Calculated properties

Formula, Space group, System, Functional, Remark, Result, experiment
SiGeO4, P-421m, -, DFT (LDA), doubtful: it includes the strain energy of another functional's geometry, formation energy -2.52 eV atom⁻¹, -
SrAu2, "P6/mmm, #191", biaxially strained by -1% in the (0001) plane, DFT-PBE, -, mean atomic volume 26.0 Å³/atom, unstrained SrAu2 (Imma): volume 24.15 Å³/atom (diffraction)
Hf3ZrO8, "P-4m2, #115", biaxially strained by +1.2% in the (001) plane, DFT-PBE, -, mean atomic volume 11.5 Å³/atom, -
TaNb3S8, "P2/m, #10", -, PBE+D3(BJ), -, computed band gap 0.00 eV, -
WS2, -, "sheet, +0.5% uniaxial strain along a shortest lattice vector", DFT-r2SCAN, -, conduction band minimum below the vacuum level 4.06 eV, -
TaWMo2P4, "Pmm2, #25", biaxially strained by +0.8% in the (001) plane, DFT-r2SCAN, -, longest Mo bond length in the first coordination shell 2.489 Å; (001) out-of-plane strain -0.625 %, -
GaAlNSb, "P-6m2, #187", -, SevenNet-0 (machine-learned potential), -, formation energy 0.64 eV atom⁻¹, -
InAlP2, P-4m2, -, DFT (LDA), -, computed band gap 1.45 eV, "Al0.5In0.5P (alloy, F-43m): smallest direct gap 2.69 eV (film, 5 K)"